Simulation summary

formula & symmetry & system & functional & remark & result & measured \\
\hline
BaSrZn2SiGe & P3m1 & - & PBEsol & without LO-TO splitting & highest zone-center phonon frequency 271 cm⁻¹ & - \\
CN₃Nb₃V & P3m1 & - & PBEsol & - & bulk modulus 323 GPa & - \\
ordered AlP₀.₂Sb₀.₈ & R3m & 1.5 GPa & r2SCAN & - & lattice constant a 4.240 Å; lattice constant c 52.00 Å; density 4.018 g/cm³; mean distance to the nearest neighbour 2.560 Å; shortest distance from Sb to its first shell of neighbours 2.620 Å; longest distance from Sb to its first shell of neighbours 2.650 Å & - \\
cadmium zinc indium oxide (CdZn₂In₂O₆) & R3m & +1.5% equibiaxial strain in (11-20) & r2SCAN & - & lowest optical phonon at the zone centre (negative if imaginary) 43.05 cm⁻¹ & - \\
zinc bismuth titanium oxide (ZnBi₂TiO₆) & R3 & - & TM & - & formation energy -1.93 eV per atom & - \\
As₅GaP₂Sb₆ & R3m & - & PET-OMat-S (machine-learned potential) & - & formation energy 0.18 eV per atom & - \\
La5YMo2O12 & P1 & - & HSE06 & not the ground state & net magnetic moment 0.30 μB per atom & - \\
barium lead tin telluride (BaPb₂SnTe₄) & P2/m & - & DD-RSH-CAM & - & calculated band gap 0.94 eV & - \\
RhCuAl6 & Fm-3m & - & PET-OMAD-S (machine-learned potential) & - & longitudinal speed of sound in a polycrystal 5.907 km/s; transverse speed of sound in a polycrystal 2.489 km/s; elastic Debye temperature 344.5 K & - \\
L10 PdPt & P4/mmm & - & PBEsol & - & volume 14.7 Å³ per atom & - \\
Pt₂Mg₃In intermetallic & Pn-3m & - & PBEsol & - & formation energy -0.56 eV per atom & - \\
hafnium tin oxide (HfSnO₄) & C2/c & +1.5% (100) biaxial strain, out-of-plane dimension fixed & HSE06 & - & calculated band gap 4.66 eV & - \\
scandium copper oxide (ScCuO₂) & C2/m & - & MACE-MPA-0 (machine-learned potential) & - & volume 13.1 Å³ per atom & ScCuO2 (P63/mmc): volume = 12.78 Å³/atom (200 K, diffraction) \\
Hf₂Se₄TaTe₂ & P3m1 & - & rVV10 & - & volume 26.5 Å³ per atom & - \\
molybdenum sulfide (MoS₃) & P6₃ & - & HSE06 & - & calculated band gap 0.93 eV & - \\
cobalt zinc germanide (Co₂Zn₂Ge) & P-3m1 & - & HISS & without LO-TO splitting & highest zone-center phonon frequency 297 cm⁻¹ & - \\